{"compound": "Gd2YPt2CuIn3", "space_group": "Amm2", "method": "r2SCAN meta-GGA", "mean atomic volume [Å^3/atom]": 21.6}
{"compound": "RbAsH2", "space_group": "Pmmn", "method": "r2SCAN meta-GGA", "mean atomic volume [Å^3/atom]": 24.5}
{"compound": "InTiSn2Cl8", "space_group": "P-1", "method": "r2SCAN+U+rVV10", "mean atomic volume [Å^3/atom]": 28.3}
{"compound": "Fe5Pd6Pt", "space_group": "Immm", "method": "r2SCAN meta-GGA", "mean atomic volume [Å^3/atom]": 14.0}
{"compound": "Mg3Ni4Ge4", "space_group": "Immm", "method": "r2SCAN meta-GGA", "mean atomic volume [Å^3/atom]": 14.8}
{"compound": "WPd4Pt4", "space_group": "I4/mmm", "method": "r2SCAN meta-GGA", "mean atomic volume [Å^3/atom]": 15.1}
{"compound": "HgB2F6", "space_group": "C2/c", "method": "r2SCAN+rVV10", "mean atomic volume [Å^3/atom]": 16.9}
{"compound": "Rb2TlAlO4", "space_group": "I-4", "method": "r2SCAN meta-GGA", "mean atomic volume [Å^3/atom]": 17.7}
{"compound": "Sc4MgIr5", "space_group": "P4/mmm", "method": "r2SCAN meta-GGA", "mean atomic volume [Å^3/atom]": 16.2}
{"compound": "Y3Co2Sn7", "space_group": "Cmmm", "method": "r2SCAN meta-GGA", "mean atomic volume [Å^3/atom]": 22.9}
{"compound": "Ti2TaMo3", "space_group": "Cmmm", "method": "r2SCAN meta-GGA", "mean atomic volume [Å^3/atom]": 16.1}
{"compound": "Y3IrCu2Al3", "space_group": "P-62m", "method": "r2SCAN meta-GGA", "mean atomic volume [Å^3/atom]": 19.3}
{"compound": "C16H16O4S", "space_group": "P-1", "method": "r2SCAN+rVV10", "mean atomic volume [Å^3/atom]": 9.1}
{"compound": "Y2NiSn2", "space_group": "C2/m", "method": "r2SCAN meta-GGA", "mean atomic volume [Å^3/atom]": 23.2}
{"compound": "MnPdBr6", "space_group": "C2/m", "method": "r2SCAN+U+rVV10", "mean atomic volume [Å^3/atom]": 26.6}
{"compound": "PbC2O4·2H2O", "space_group": "Pnma", "measured": "volume = 10.96 Å³/atom (296 K, diffraction)", "method": "r2SCAN+rVV10", "mean atomic volume [Å^3/atom]": 10.4}